Calculated properties

Crystal & Space group & System & Theory & Remark & Result & measured \\
\hline
BiScO$_{3}$ & No. 156 & - & DFT-PBE & doubtful & ρ 7.271 g cm⁻³ & - \\
CsCl-type ScCu & - & - & DFT-PBEsol & - & ρ 5.436 g cm⁻³; mean nearest-neighbor separation 2.782 Å; lattice constant a 3.212 Å; mean distance between the copper site and the 8 closest atoms 2.782 Å & a = 3.257 Å (experimental lattice constant quoted from earlier work) \\
Y$_{3}$TaO$_{7}$ & No. 63 & - & DFT-PBEsol & - & ρ 6.511 g cm⁻³; mean nearest-neighbor separation 2.086 Å; lattice constant a 7.358 Å; unit-cell edge length b 10.43 Å; c 7.437 Å; shortest interatomic distance involving Ta 1.973 Å & - \\
Tl$_{2}$FBr & No. 123 & - & DFT-PBEsol & - & ρ 7.025 g cm⁻³; mean nearest-neighbor separation 3.101 Å; lattice constant a 4.386 Å; c 6.239 Å; mean distance between the fluorine site and the 6 closest atoms 3.107 Å & - \\
SnZnTe$_{2}$ & No. 166 & - & DFT-PBEsol & - & ρ 6.888 g cm⁻³; mean nearest-neighbor separation 2.929 Å; lattice constant a 4.205 Å; c 20.74 Å; mean distance between the tin site and the 6 closest atoms 3.096 Å & - \\
NbVSe$_{5}$ & No. 8 & - & DFT-PBEsol & - & ρ 4.765 g cm⁻³; mean nearest-neighbor separation 2.350 Å; lattice constant a 15.49 Å; unit-cell edge length b 4.839 Å; c 5.017 Å; ∠(a, c) of the conventional cell 92.96 ° & - \\
Ge & P63/mmc & - & DFT-PBEsol & - & ρ 6.549 g cm⁻³; mean nearest-neighbor separation 2.927 Å; lattice constant a 2.927 Å; c 9.930 Å; mean distance between the germanium site and the 12 closest atoms 2.965 Å & Ge (phase not stated): density = 5.33 g/cm³ (77 K) \\
Co2TiRuSi8 & Pmm2 & - & DFT-PBE & - & ρ 4.772 g cm⁻³; mean nearest-neighbor separation 2.321 Å; lattice constant a 3.771 Å; unit-cell edge length b 5.262 Å; c 8.618 Å; mean distance between the titanium site and the 8 closest atoms 2.606 Å & - \\
Tl$_{2}$Ga$_{2}$SeTe$_{3}$ & No. 42 & - & DFT-PBE & - & ρ 6.695 g cm⁻³; mean nearest-neighbor separation 2.787 Å; lattice constant a 6.824 Å; unit-cell edge length b 12.06 Å; c 12.17 Å; mean distance between the thallium site and the 10 closest atoms 3.584 Å & - \\
cubic LaAlO$_{3}$ & - & -0.5% biaxial strain in the (001) plane & DFT-PBEsol & - & ρ 6.686 g cm⁻³; mean nearest-neighbor separation 2.033 Å; minimum distance from Al to its nearest neighbors 1.874 Å; distance from aluminum to the furthest atom in its first coordination sphere 1.890 Å; ε$_{⊥}$ (normal to the (001) plane) 0.357 % & unstrained LaAlO3 (perovskite, R-3c): density = 6.532 g/cm³ (from unit-cell volume) \\
Cd$_{2}$SeTe & No. 156 & - & DFT (r2SCAN) & - & ρ 5.591 g cm⁻³; mean nearest-neighbor separation 2.706 Å; lattice constant a 4.488 Å; c 7.344 Å; shortest interatomic distance involving Cd 2.659 Å & - \\
Au2InSn & P4/mmm & - & DFT-PBEsol & - & ρ 12.61 g cm⁻³; mean nearest-neighbor separation 3.003 Å; lattice constant a 4.707 Å; c 3.731 Å; mean distance between the gold site and the 12 closest atoms 3.112 Å & - \\
CoFeGe2 & P21 & - & DFT-PBEsol & - & ρ 8.950 g cm⁻³; mean nearest-neighbor separation 2.351 Å; lattice constant a 4.591 Å; unit-cell edge length b 4.578 Å; c 4.592 Å; ∠(a, c) of the conventional cell 90.28 ° & - \\
PbHg5S2Se4 & Cm & - & DFT-PBEsol & - & ρ 7.684 g cm⁻³; mean nearest-neighbor separation 2.610 Å; lattice constant a 18.85 Å; unit-cell edge length b 4.297 Å; c 8.576 Å; ∠(a, c) of the conventional cell 98.30 ° & - \\
Ta$_{4}$O$_{5}$S$_{5}$ & No. 2 & - & DFT-PBEsol & - & ρ 4.915 g cm⁻³; mean nearest-neighbor separation 2.058 Å; lattice constant a 5.618 Å; unit-cell edge length b 6.077 Å; c 10.01 Å; d$_{avg}$ (Ta site to first-shell neighbours) 1.943 Å & - \\
Tl$_{2}$Ge$_{2}$Br$_{3}$I$_{3}$ & No. 8 & - & DFT-PBEsol & - & ρ 5.235 g cm⁻³; mean nearest-neighbor separation 2.778 Å; lattice constant a 8.173 Å; unit-cell edge length b 7.985 Å; c 11.46 Å; ∠(a, c) of the conventional cell 95.25 ° & - \\